Computed values

trigonal Ga$_2$PAs(11$\bar{2}$0) slab in P3m1, no. 156, 7.8 Å thick film; HSE06@PBE; electron affinity χ: 3.55 eV
tetragonal KLaTi$_2$O$_6$(100) slab in I$\bar{4}$2m, no. 121, 5.5 Å thick film; DFT-PBEsol; electron affinity χ: 1.98 eV
alpha-tin(II) oxide, nanosheet, 1 ML; DFT (LDA); electron affinity χ: 2.49 eV; vs lab value: SnO (P4/nmm): electron affinity = 3.8 eV (printed film about 4 nm thick, UPS)
cuprite (red copper oxide), (111) surface plane, 7.5 Å thick film; DFT-PBE; electron affinity χ: 4.31 eV; vs lab value: Cu2O (cuprite, Pn-3m): electron affinity = 3.2 eV
chalcopyrite-type zinc tin diphosphide(110) slab, 8.0 Å thick film; DFT-PBE; electron affinity χ: 4.42 eV; vs lab value: ZnSnP2 (chalcopyrite, I-42d): electron affinity = 4.25 eV
rock-salt magnesium telluride(001) slab, 17.9 Å thick film; DFT-r2SCAN; electron affinity χ: 4.05 eV
monoclinic Cs$_2$O$_6$BrCl(010) slab in Cm, no. 8, 6.4 Å thick film; PBE+D4; electron affinity χ: 2.05 eV
Ge2STe in Cm, (010) surface, 8.0 Å film; DFT (LDA); electron affinity χ: 4.24 eV